DFT results

DFT-PBEsol gives the (100) surface of YPdBC in P4/nmm (11.1 Å film) an electronic density of states near the Fermi level (within about 0.2 eV) of 0.231 states/eV per atom.

When MgAl2O4 (Fd-3m) is measured, the volume is 9.87 Å³/atom (diffraction). DFT (r2SCAN) predicts that MgAl2O4 in R3m has a volume of 9 Å³ per atom.

As measured, MnF2 (rutile, P42/mnm) has a band gap of 9.0 eV. HSEsol gives cotunnite-type MnF2 in Pnma (remark: not the ground state) a theoretical energy gap of 4.3 eV.

DFT (LDA) gives neutral antisite Rh on the Hf sublattice in Hf3Rh2Al3 in P-62m (24-atom cell, chemical potentials of the pure elements) (remark: doubtful: it includes the strain energy of another functional's geometry) a formation energy E_f of 1.0 eV.

r2SCAN+SOC predicts that the (11-20) surface plane of La2IrAg in R-3m (12.6 Å thick layer) has an electronic density of states near the Fermi level (within about 0.2 eV) of 0.566 states/eV per atom.

DFT (r2SCAN) gives Mg substituting for Zn in Ni3ZnC in Pm-3m (1 in 8) a ΔE_sub of -0.6 eV.

DD-r2SCANH predicts that KNaLiRhH6 in F-43m has a theoretical energy gap of 5.2 eV.

DFT (LDA) predicts that Sn3PtS3Se5 in P3m1 has a theoretical occupied-unoccupied gap of 0.145 eV.

HSEsol+SOC predicts that Cd2In2O5 in R3m has a theoretical energy gap of 1.5 eV.

hybrid DFT (HSE06) predicts that P substituting for C (site 2 of 4) in Ta3Nb4C7 in R-3m (4.76% P) has an electronic density of states near the Fermi level (within about 0.4 eV) of 0.281 states/eV per atom.

hybrid DFT (HSE06) predicts that the (110) surface plane of ZrNbMn2 in Fm-3m (4.4 Å thick layer) has a magnetic moment of 1.1 Bohr magnetons per atom.

DFT-PBEsol gives Cd at the Sb position in a sheet of Bi4Sb2SeTe8 (substitution level 1/4) an a of 4.278 Å, a lattice parameter b of 11.31 Å, a thickness excluding van der Waals radii of 7.599 Å and a relative change in area per atom of -0.583 %.

DFT (LDA) predicts that Y2PdGa in Fm-3m (remark: without LO-TO splitting) has a highest optical phonon frequency at Γ of 162 cm⁻¹.

DFT-PBEsol predicts that Sn substituting for Lu in Lu2Si2O7 in C2/m (1 in 6) has a theoretical occupied-unoccupied gap of 0.176 eV.

DFT-PBEsol predicts that Sc at the Ca position (next to 12 Al and 4 Ca) in Ca3YAl8 in P3m1 (substitution level 1/9) has a ΔE_sub of -0.2 eV.

DFT (r2SCAN) gives CaLa2RhS2O4 in P-1 a magnetic moment of 0.1 Bohr magnetons per atom.

HSE06+D3 predicts that a sheet of Sb2SeTe2 in P21/m (2 layers) has an average nearest-neighbor distance of 2.823 Å, a thickness excluding van der Waals radii of 17.79 Å and an average layer spacing d_avg of 10.23 Å.

DFT (r2SCAN) predicts that the (001) surface plane of CaIrInGa2Al in Pmma (14.2 Å thick layer) has a surface energy of 1.1 J m⁻².

hybrid DFT (HSE06) gives Sc2AgGa2 in C2/m a theoretical energy gap of 0.0 eV.

DFT-PBEsol gives MnW3Fe2B4 in Amm2 a magnetic moment of 0.5 Bohr magnetons per atom.

DFT (r2SCAN) gives AgCrP2S6 in P2/c (remark: not the ground state) a highest spin moment of any atom of 2.888 μB.

In experiments on KIO3 (P1), the optical gap is 4.02 eV (single crystal, 298 K, optical absorption edge). DFT-PBEsol predicts that KIO3 in R3 has a theoretical largest energy gap near the Fermi level of 2.600 eV and a theoretical occupied-unoccupied gap of 2.600 eV.

TM gives GaAlBAs3 in Pm an orientationally averaged effective hole mass (harmonic average) of 0.197 m₀.

hybrid DFT (HSE06) gives MgSeO3 in Pnma a volume of 11 Å³ per atom.